tetragonal CsO2, +2% biaxial strain in the (001) plane by r2SCAN meta-GGA => cell volume per atom 23.9 Å3/atom [experimental value: unstrained CsO2 (I4/mmm): volume = 24.55 Å³/atom (diffraction)]
MnSe (R-3m, No. 166), +2% biaxial strain in the (11-20) plane, other dimensions held by HSEsol => total magnetic moment per atom 0.00 μ_B/atom
ordered Cd0.5Zn0.5S (P3m1, No. 156) by Stillinger-Weber (force field) (remark: without LO-TO splitting) => highest optical phonon frequency at Γ 448 cm^-1
TaPbSe2 (P-6m2, No. 187), -2% uniaxial strain along [11-20] by PET-MAD-S 1.6 (machine-learned potential) => total energy per atom referenced to zero strain 3.141 meV/atom, uniaxial stress (tension positive) -2.069 GPa
CdHfO3 (R3c, No. 161) by HSE06@PBE => computed VBM–CBM gap 4.02 eV
TiSiO4 (P2, No. 3), +3% biaxial strain in the (010) plane, other dimensions held by DFT (PBE) => computed VBM–CBM gap 3.53 eV
ordered Cd0.5Zn0.5Se (P3m1, No. 156) by optB88-vdW => computed VBM–CBM gap 0.62 eV [experimental value: Cd0.5Zn0.5Se (alloy, F-43m): band gap = 2.1 eV (experimental value quoted from Adachi's 2009 compilation)]
ordered ZnSe0.25S0.75 (P-43m, No. 215), at 15 GPa by DFT-LDA => cell volume per atom 17.2 Å3/atom
EuCdZnP2 (P3m1), +3% biaxial strain in the (11-20) plane by PW91 (remark: doubtful) => density of electronic states g(E) within roughly 0.2 eV on either side of the Fermi level 0.273 states/eV per atom, spin polarization near the Fermi level 85.69 %
Cu2AlGaO4 (P-31m) by HSE06 hybrid DFT => computed VBM–CBM gap 2.98 eV [experimental value: CuAl0.5Ga0.5O2 (alloy, R-3m): band gap = 2.84 eV (optical absorption)]
TaNb2B2 (P4/mbm, No. 127) by revTPSS => density of electronic states g(E) within roughly 0.2 eV on either side of the Fermi level 0.270 states/eV per atom
K3Cd2Cl7 (I4/mmm, No. 139) by PET-OMat-S (machine-learned potential) => B0 23 GPa